| compound | symmetry | case | theory | result | experiment |
|---|---|---|---|---|---|
| Fe2WO6 | I41/amd, #141 | - | DFT (PBE) | largest site-resolved magnetic moment 3.16 Bohr magnetons; saturation magnetization 0.00 T; abs(P(EF)) 0.0 %; min(E_non-FM) − EFM 0.0 meV per magnetic atom | - |
| KVMoO6 | Cm, #8 | - | r2SCAN meta-GGA | ρ 3.57 g/cc; formation energy with respect to competing phases 21 meV atom⁻¹; atomization energy per atom 5.47 eV per atom | - |
| PdCdH | P4/mmm, #123 | - | r2SCAN meta-GGA | bulk modulus B0 109 GPa | - |
| FeNiSi2 | P21, #4 | - | r2SCAN meta-GGA | largest site-resolved magnetic moment 0.50 Bohr magnetons; saturation magnetization 0.00 T; abs(P(EF)) 0.0 %; min(E_non-FM) − EFM -2 meV per magnetic atom | - |
| Na2PdO2 | Immm | - | DFT (PBE) | E_f -1.03 eV per atom | - |
| Cr3V2O10 | P42/mnm | - | r²SCAN+U | ρ 4.77 g/cc; density of states at the Fermi level 0.038 per eV per atom | - |
| Gd2Ir3Ga | R-3m | - | DFT (PBE) | cell volume per atom 18.4 Å3/atom | - |
| NaVWO6 | P-1 | - | HSE06 hybrid DFT | calculated Eg 4.42 eV | - |
| SrPbLuTaO6 | R3 | - | DD-r²SCANH with spin-orbit coupling | smallest vertical gap relative to the band gap Eg, both from DD-r2SCANH 0.17 eV | - |
| Li2PtO2 | Immm, #71 | treated as non-magnetic | r2SCAN meta-GGA | E_f -1.47 eV per atom | - |
| Lu2RhIn8 | P4/mmm, #123 | - | r2SCAN meta-GGA | modulus of elasticity in shear 30.8 GPa; tensile modulus 81 GPa | - |
| K2MoCl4 | I4/mmm | - | r²SCAN+rVV10 | largest site-resolved magnetic moment 0.73 Bohr magnetons; saturation magnetization 0.00 T; min(E_non-FM) − EFM -120 meV per magnetic atom | - |
| G-phase Mn6Ni16Si7 | - | - | r²SCAN+rVV10 | cell volume per atom 11.5 Å3/atom | volume = 11.96 Å³/atom (diffraction) |
| RbSiF5 | Pna21 | - | r2SCAN meta-GGA | magnetic moment 0.00 μ_B/atom | - |
| Li3AgI4 | Pmn21, #31 | - | r²SCAN+rVV10 | ρ 4.05 g/cc; formation energy with respect to competing phases 8 meV atom⁻¹; atomization energy per atom 2.81 eV per atom | - |
| SiP2O7 | I-4, #82 | - | DFT (PBE) | E_f -2.18 eV per atom | - |